Calculated properties

As measured, unstrained ZnO (P63mc) has an electron mass of 0.24 m_e (298 K).
Task: estimate the RPBE result for rocksalt zinc(II) oxide ((001) biaxial strain, ε$_∥$ = +1.6%, ε$_⊥$ = 0).
Answer: electron effective mass 0.19 electron masses

Q: What does HSE03 give for scandium aluminate (ScAlO$_3$) (space group R3c)?
A: The calculated band gap is 6.37 eV.

Task: estimate the HSEsol result for GeSiN$_2$O (space group Cm) ((100) in-plane biaxial strain of -2.4%).
Answer: calculated band gap 5.07 eV

Task: estimate the DFT (r2SCAN) result for nickel stannate (NiSnO$_3$) (space group R3c).
Answer: formation energy -1.60 eV per atom

Task: estimate the DFT-PBEsol result for PdSb2 (space group Pa-3) (-2% uniaxial strain along [110]).
Answer: density of states within about 0.4 eV of the Fermi level 0.332 states/eV per atom, energy relative to the unstrained cell 2.114 meV/atom and uniaxial stress, positive in tension -1.413 GPa

In the lab, unstrained CuGaSe2 (I-42d) shows a highest zone-centre phonon of 257 cm⁻¹ (polarised infrared reflectivity).
Task: estimate the PBEsol+D3(BJ) result for chalcopyrite copper gallium selenide (+1% axial strain in the [001] direction) (remark: without LO-TO splitting).
Answer: highest zone-center phonon 257 cm⁻¹

Task: estimate the HSE06@PBE result for MgZnGe$_2$O$_6$ (space group R3) (+1.6% axial strain in the [0001] direction).
Answer: calculated smallest direct gap 4.867 eV

Q: What does DFT-PBEsol give for MnFePtNi9 (space group P3m1) (-1.6% biaxial strain in the (0001) plane)?
A: The density of states within about 0.4 eV of the Fermi level is 1.114 states/eV per atom, the spin polarisation near the Fermi level is -34.48 %, the largest spin moment on one atom is 3.242 μB, the energy relative to the unstrained cell is 8.806 meV/atom and the mean in-plane stress, positive in tension is -8.215 GPa.

Task: estimate the DFT-PBE result for Tb$_3$Fe$_2$Pd$_2$Pb$_4$ (space group Immm).
Answer: volume 23.0 Å³ per atom

Task: estimate the DFT-PBE result for Ag$_2$BiSn (space group P-6m2).
Answer: density of states within about 0.2 eV of the Fermi level 0.389 states/eV per atom and mean Fermi velocity 10.26 10⁵ m/s

Q: What does MACE-MPA-0 (machine-learned potential) give for Ge7S2Se5 (space group R-3m)?
A: The formation energy is -0.21 eV per atom.

Task: estimate the DFT-PBEsol result for Sn$_2$GeN$_4$ (space group P2$_1$/m) (remark: doubtful).
Answer: hole mass (harmonic mean over directions) 4.357 m_e

Task: estimate the rev-vdW-DF2 result for SnGe$_3$Te$_4$ (space group Pm) ((001) in-plane biaxial strain of -3%).
Answer: lattice constant a 4.439 Å, lattice constant b 4.138 Å, lattice constant c 12.01 Å, density 6.381 g/cm³, mean distance to the nearest neighbour 2.811 Å and shortest distance from Sn to its first shell of neighbours 2.990 Å

Q: What does PBE+D3(BJ) give for HfZrSnS6 (space group P3m1) (-2% biaxial strain in the (0001) plane)?
A: The lattice constant a is 3.560 Å, the lattice constant c is 17.42 Å, the density is 5.044 g/cm³, the mean distance to the nearest neighbour is 2.541 Å, the shortest distance from Zr to its first shell of neighbours is 2.540 Å and the longest distance from Zr to its first shell of neighbours is 2.540 Å.

Task: estimate the DFT (r2SCAN) result for niobium mononitride (NbN) (space group P6$_3$mc).
Answer: density of states within about 0.2 eV of the Fermi level 0.265 states/eV per atom and mean Fermi velocity 3.416 10⁵ m/s

Q: What does DFT (LDA) give for a two-dimensional structure of VHfS$_2$Se$_2$?
A: The work function is 5.78 eV.